First-principles data

crystal, space group, case, functional, remark, result, expt.
CdTe, -, at p = 1.5 GPa, DFT-PBEsol, -, K_0 48 GPa, "CdTe (zincblende, F-43m): bulk modulus = 42 GPa (powder, high-pressure XRD)"
L10 AuCu, P4/mmm, -, DFT-r2SCAN, doubtful: it includes the strain energy of another functional's geometry, E_form -0.06 eV atom⁻¹, "formation enthalpy = -0.0932 eV per atom (at 320 K, by liquid tin solution calorimetry)"
MgCNi3, Pm-3m, at 3 GPa, DFT (LDA), -, theoretical E_g 0.00 eV, "MgCNi3 (Pm-3m) at ambient pressure: band gap = 0 eV (a metal, no gap)"
CsCl-type CoAl, -, at p = 5 GPa, DFT-PBEsol, -, theoretical E_g 0.00 eV, "CoAl (Pm-3m) at ambient pressure: band gap = 0 eV (metallic, no gap)"
zinc-blende GaAs, F-43m, -, DFT-PBEsol, -, K_0 70 GPa, bulk modulus = 78.4 GPa (zincblende)
AuAg₂Sn, P-3m1, -, PET-MAD-S 1.6 (machine-learned potential), -, E_form 0.09 eV atom⁻¹, -
In₂SbN, P-4m2, -, DFT-PBEsol, -, theoretical E_g 0.00 eV, -
ordered Ta₁.₅Nb₀.₅C, P3m1, -, DFT-PBEsol, -, V/N 13.7 Å³ per atom, -